Task: estimate the PBEsol+SOC result for cubic CrRh3 (Pm-3m, no. 221) (-2% isotropic strain within the (001) plane).
Answer: net magnetic moment 0.28 μB per atom

In experiments on Co0.5Mn0.5B (alloy, Pnma), the saturation moment per atom is 0.4245 μB (VSM).
Task: estimate the PBEsol result for orthorhombic B2CoMn (Pmc21, no. 26).
Answer: net magnetic moment 0.48 μB per atom

Task: estimate the PBEsol result for tetragonal CaCoP2Rh (I-4m2, no. 119) (+1.5% (100) biaxial strain, out-of-plane dimension fixed).
Answer: net magnetic moment 0.14 μB per atom

Q: What does HSE06 give for monoclinic Ag7Co3 (C2/m, no. 12)?
A: The net magnetic moment is 0.62 μB per atom.

Q: What does HSE06 give for LiCr2IO6 (R3)?
A: The net magnetic moment is 0.00 μB per atom.

Q: What does HSE06 give for RuAl4Ni5 (P3m1) (on the lattice of RuCo4Ni5)?
A: The net magnetic moment is 0.31 μB per atom.

Experiment gives FeO3Sr (Pm-3m) a saturation moment per atom of 0.7 μB (in a saturating field, 4 K, pulsed-field magnetization along [111]).
Q: What does LDA give for cubic perovskite FeO3Sr (all spins aligned parallel)?
A: The net magnetic moment is 0.66 μB per atom.

Q: What does r2SCAN+SOC give for tetragonal FeW4 (I4/m, no. 87)?
A: The net magnetic moment is 0.48 μB per atom.

Task: estimate the LDA result for rhombohedral BaCl6V (R-3, no. 148) (120-degree spiral spin configuration).
Answer: net magnetic moment 0.00 μB per atom

Q: What does r2SCAN50 give for hexagonal LaCmBr3Cl3 (P-6, no. 174) (uniaxial strain ∥ [11-20]: +1.5%)?
A: The net magnetic moment is 0.88 μB per atom.

Task: estimate the TASK result for trigonal O2Pu2Se (P-3m1, no. 164).
Answer: net magnetic moment 2.00 μB per atom

Task: estimate the HSE06 result for orthorhombic CrMnO8Sb2 (Cmmm, no. 65).
Answer: net magnetic moment 0.58 μB per atom

Q: What does HSE12 give for orthorhombic Cl2Cr2OTe (Pmmn, no. 59) (under an applied pressure of 1 GPa)?
A: The net magnetic moment is 1.06 μB per atom.

Q: What does PBEsol give for tetragonal CoFeNi2 (I4/mmm, no. 139) (+1.2% isotropic strain within the (001) plane)?
A: The net magnetic moment is 1.43 μB per atom.

Task: estimate the HSE06 result for orthorhombic Al6Co4NiRh (Imm2, no. 44) (uniaxial strain ∥ [001]: +1%).
Answer: net magnetic moment 0.29 μB per atom

Task: estimate the WC+SOC result for hexagonal Ge2Pu (P6/mmm, no. 191) (remark: not the ground state).
Answer: net magnetic moment 1.69 μB per atom

Task: estimate the r2SCAN result for hexagonal AlC3Cr2Hf2 (P63/mmc, no. 194).
Answer: net magnetic moment 0.50 μB per atom

Q: What does PBEsol give for tetragonal CoO (P42/mmc, no. 131) (remark: doubtful)?
A: The net magnetic moment is 0.28 μB per atom.

Q: What does r2SCAN give for tetragonal CoHfScZn (P4mm, no. 99) (magnetic ordering: ferromagnetic) (remark: doubtful)?
A: The net magnetic moment is 0.18 μB per atom.

Q: What does AM05 give for Nb2Fe3Co (R-3m)?
A: The net magnetic moment is 0.72 μB per atom.

Task: estimate the PBEsol result for Li2Cu2CrTe4 (C2/m).
Answer: net magnetic moment 0.31 μB per atom

Measurements on unstrained Ba2FeMoO6 (Fm-3m) find a saturation moment per atom of 0.39 μB (powder, 5 K, SQUID magnetometry at 5 T).
Q: What does PBEsol give for cubic double perovskite Ba2FeMoO6 (-2.4% (110) biaxial strain, out-of-plane dimension fixed)?
A: The net magnetic moment is 0.40 μB per atom.

Q: What does HISS give for tetragonal Cl5MnRb3 (I4/mcm, no. 140) (constrained to the Cs3MnCl5 lattice)?
A: The net magnetic moment is 0.56 μB per atom.

Q: What does PBEsol give for tetragonal BCFeNb (P4/nmm, no. 129) (constrained to the HfFeBC lattice)?
A: The net magnetic moment is 0.42 μB per atom.

Task: estimate the MS-PBEl result for hexagonal GeMnZr (P-62m, no. 189) (all spins aligned parallel).
Answer: net magnetic moment 0.92 μB per atom

Q: What does PBEsol give for MnSn2 (I4/mcm) (-1.2% biaxial strain in the (110) plane)?
A: The net magnetic moment is 0.68 μB per atom.

Q: What does revTPSS give for TiRhCoPb (F-43m) (remark: not the ground state)?
A: The net magnetic moment is 0.50 μB per atom.

When MnSi (P213) is measured, the saturation moment per atom is 0.2 μB (cubic B20, single crystal, SQUID magnetometry).
Task: estimate the WC result for B20 MnSi.
Answer: net magnetic moment 0.46 μB per atom

Task: estimate the HSE12s result for trigonal Cl6CsFeMn (P-31c, no. 163) (remark: not the ground state).
Answer: net magnetic moment 1.11 μB per atom

Q: What does vdW-DF give for tetragonal BaCrNiO5Y (P4mm, no. 99)?
A: The net magnetic moment is 0.29 μB per atom.

Task: estimate the PBEsol result for trigonal Au3CoIn3Ni3 (P3m1, no. 156).
Answer: net magnetic moment 0.02 μB per atom

Q: What does r2SCAN give for monoclinic Co6NiPt (C2/m, no. 12) (uniaxial strain ∥ [100]: -2.4%)?
A: The net magnetic moment is 1.53 μB per atom.